First-principles data

r²SCAN+rVV10 gives Fe3Cs3O4F4 (space group P-4, tetragonal) (remark: the magnetic order is undecided) a maximum on-site magnetic moment of 3.54 μ_B, a saturation magnetic polarisation J_s of 0.20 T and an E(lowest non-FM order) − E(FM) of -391 meV per magnetic atom. r²SCAN+rVV10 gives Ni2Th2Ca (space group P63/mmc, hexagonal) a maximum on-site magnetic moment of 0.18 μ_B, a saturation magnetic polarisation J_s of 0.05 T, a magnitude of the spin polarization at the Fermi level of 29 % and an E(lowest non-FM order) − E(FM) of 8 meV per magnetic atom. PBE predicts that NiRe2O8 (space group P-3) has a maximum on-site magnetic moment of 1.60 μ_B, a saturation magnetic polarisation J_s of 0.12 T and an E(lowest non-FM order) − E(FM) of 0.0 meV per magnetic atom. r2SCAN gives Sn2Ni3Gd (space group P6/mmm, hexagonal) a maximum on-site magnetic moment of 7.20 μ_B, a saturation magnetic polarisation J_s of 0.84 T, a magnitude of the spin polarization at the Fermi level of 2 % and an E(lowest non-FM order) − E(FM) of 6 meV per magnetic atom. r2SCAN gives RbNiC2N2Br (space group I4/mmm, tetragonal) a maximum on-site magnetic moment of 1.58 μ_B, a saturation magnetic polarisation J_s of 0.00 T and an E(lowest non-FM order) − E(FM) of -4 meV per magnetic atom. r2SCAN predicts that CrPtRbF6 (space group F-43m, cubic) has a maximum on-site magnetic moment of 2.50 μ_B, a saturation magnetic polarisation J_s of 0.41 T and an E(lowest non-FM order) − E(FM) of 29.8 meV per magnetic atom. r2SCAN predicts that FeCoPt (space group Imm2) has a maximum on-site magnetic moment of 3.18 μ_B, a saturation magnetic polarisation J_s of 1.62 T, a magnitude of the spin polarization at the Fermi level of 43 % and an E(lowest non-FM order) − E(FM) of 35 meV per magnetic atom. When TiFeO3 (R-3) is measured, the ordered moment is 4 μB (for Fe, approximate, neutron diffraction). r²SCAN+U predicts that TiFeO3 (space group P-1, triclinic) has a maximum on-site magnetic moment of 3.39 μ_B, a saturation magnetic polarisation J_s of 0.00 T and an E(lowest non-FM order) − E(FM) of -11 meV per magnetic atom. r2SCAN predicts that MnCuNaSe2 (space group P3m1, trigonal) has a maximum on-site magnetic moment of 4.14 μ_B, a saturation magnetic polarisation J_s of 0.00 T and an E(lowest non-FM order) − E(FM) of -89 meV per magnetic atom. r2SCAN gives MnCa2Ge2 (space group Cmcm, orthorhombic) a maximum on-site magnetic moment of 3.90 μ_B, a saturation magnetic polarisation J_s of 0.00 T, a magnitude of the spin polarization at the Fermi level of 0.0 % and an E(lowest non-FM order) − E(FM) of -291 meV per magnetic atom. r2SCAN gives NiMnO2 (space group R-3m) a maximum on-site magnetic moment of 4.09 μ_B, a saturation magnetic polarisation J_s of 0.00 T and an E(lowest non-FM order) − E(FM) of -153 meV per magnetic atom. r²SCAN+U gives CdMnO2 (space group C2/m) a maximum on-site magnetic moment of 4.28 μ_B, a saturation magnetic polarisation J_s of 0.00 T and an E(lowest non-FM order) − E(FM) of -20 meV per magnetic atom. r²SCAN+U gives ZnMn2O4 (space group I41/a) a maximum on-site magnetic moment of 3.33 μ_B, a saturation magnetic polarisation J_s of 0.00 T and an E(lowest non-FM order) − E(FM) of -16.2 meV per magnetic atom. r2SCAN gives PtNiCo4 (space group C2/m, monoclinic) a maximum on-site magnetic moment of 2.04 μ_B, a saturation magnetic polarisation J_s of 1.45 T, a magnitude of the spin polarization at the Fermi level of 73 % and an E(lowest non-FM order) − E(FM) of 114 meV per magnetic atom. r²SCAN+rVV10 gives Co2Cs8S5Cl3 (space group Cm, monoclinic) (remark: the magnetic order is undecided) a maximum on-site magnetic moment of 2.28 μ_B, a saturation magnetic polarisation J_s of 0.00 T and an E(lowest non-FM order) − E(FM) of -97 meV per magnetic atom. Experimentally, FeO (Fm-3m) has an ordered moment of 4.03 μB (for Fe, for the composition Fe₀.₉₉O, at 8 K, by neutron diffraction, on a powder). r²SCAN+U predicts that FeO (space group C2/c, monoclinic) has a maximum on-site magnetic moment of 3.37 μ_B, a saturation magnetic polarisation J_s of 0.00 T and an E(lowest non-FM order) − E(FM) of -61 meV per magnetic atom. r2SCAN predicts that CoCuAl2 (space group Fm-3m) has a maximum on-site magnetic moment of 0.93 μ_B, a saturation magnetic polarisation J_s of 0.00 T, a magnitude of the spin polarization at the Fermi level of 0.0 % and an E(lowest non-FM order) − E(FM) of -42 meV per magnetic atom. PBE gives FePbO2F (space group P4mm, tetragonal) a maximum on-site magnetic moment of 3.44 μ_B, a saturation magnetic polarisation J_s of 0.00 T and an E(lowest non-FM order) − E(FM) of -348 meV per magnetic atom. Measurements on MnSO4 (Cmcm) find an ordered moment of 4.8 μB (for Mn, 4.2 K, neutron powder diffraction). PBE predicts that MnSO4 (space group Cmcm) has a maximum on-site magnetic moment of 4.11 μ_B, a saturation magnetic polarisation J_s of 0.00 T and an E(lowest non-FM order) − E(FM) of -19 meV per magnetic atom. r²SCAN+rVV10 gives CaScIrO6 (space group P21) a maximum on-site magnetic moment of 0.62 μ_B, a saturation magnetic polarisation J_s of 0.00 T, a magnitude of the spin polarization at the Fermi level of 0.0 % and an E(lowest non-FM order) − E(FM) of -13 meV per magnetic atom. PBEsol predicts that Ga3Cr2Zr3 (space group P63/mcm, hexagonal) has a maximum on-site magnetic moment of 1.91 μ_B, a saturation magnetic polarisation J_s of 0.00 T, a magnitude of the spin polarization at the Fermi level of 0.0 % and an E(lowest non-FM order) − E(FM) of -71 meV per magnetic atom. r2SCAN gives Ni7Mn2Ca3 (space group R-3m, rhombohedral) a maximum on-site magnetic moment of 3.61 μ_B, a saturation magnetic polarisation J_s of 0.65 T, a magnitude of the spin polarization at the Fermi level of 43 % and an E(lowest non-FM order) − E(FM) of 13 meV per magnetic atom. r2SCAN predicts that Ir3OsFeMn5 (space group I41md, tetragonal) has a maximum on-site magnetic moment of 3.60 μ_B, a saturation magnetic polarisation J_s of 0.00 T, a magnitude of the spin polarization at the Fermi level of 0.0 % and an E(lowest non-FM order) − E(FM) of -306.3 meV per magnetic atom. r²SCAN+rVV10 gives CrRuSb4 (space group P2/m) a maximum on-site magnetic moment of 2.95 μ_B, a saturation magnetic polarisation J_s of 0.00 T, a magnitude of the spin polarization at the Fermi level of 0.0 % and an E(lowest non-FM order) − E(FM) of -75 meV per magnetic atom. r2SCAN predicts that Au2PtNaO4 (space group C2/m, monoclinic) has a maximum on-site magnetic moment of 0.13 μ_B, a saturation magnetic polarisation J_s of 0.04 T, a magnitude of the spin polarization at the Fermi level of 36 % and an E(lowest non-FM order) − E(FM) of 21 meV per magnetic atom. r²SCAN+rVV10 predicts that CoK5O2S (space group P4/mmm, tetragonal) has a maximum on-site magnetic moment of 1.68 μ_B, a saturation magnetic polarisation J_s of 0.00 T and an E(lowest non-FM order) − E(FM) of -6 meV per magnetic atom. r2SCAN predicts that V3Li5Te7O30 (space group P1, triclinic) (remark: the magnetic order is undecided) has a maximum on-site magnetic moment of 0.74 μ_B, a saturation magnetic polarisation J_s of 0.00 T and an E(lowest non-FM order) − E(FM) of -1 meV per magnetic atom. r2SCAN gives Ga2NiTi3 (space group P-6m2, hexagonal) a maximum on-site magnetic moment of 0.90 μ_B, a saturation magnetic polarisation J_s of 0.42 T, a magnitude of the spin polarization at the Fermi level of 32 % and an E(lowest non-FM order) − E(FM) of 40 meV per magnetic atom. r2SCAN gives TaGdN2 (space group P63/mmc, hexagonal) a maximum on-site magnetic moment of 6.87 μ_B, a saturation magnetic polarisation J_s of 1.65 T, a magnitude of the spin polarization at the Fermi level of 82 % and an E(lowest non-FM order) − E(FM) of 3 meV per magnetic atom. r2SCAN gives NiK3S3 (space group C2/m, monoclinic) a maximum on-site magnetic moment of 1.46 μ_B, a saturation magnetic polarisation J_s of 0.00 T and an E(lowest non-FM order) − E(FM) of -83 meV per magnetic atom. r2SCAN predicts that CrSb3 (space group Im-3) (remark: the magnetic order is undecided) has a maximum on-site magnetic moment of 3.00 μ_B, a saturation magnetic polarisation J_s of 0.32 T, a magnitude of the spin polarization at the Fermi level of 94 % and an E(lowest non-FM order) − E(FM) of 3 meV per magnetic atom. Experimentally, MnSrO3 (cubic perovskite, Pm-3m) has an ordered moment of 2.6 μB (for Mn). r2SCAN gives MnSrO3 (space group C2/m, monoclinic) a maximum on-site magnetic moment of 2.44 μ_B, a saturation magnetic polarisation J_s of 0.00 T and an E(lowest non-FM order) − E(FM) of -87 meV per magnetic atom.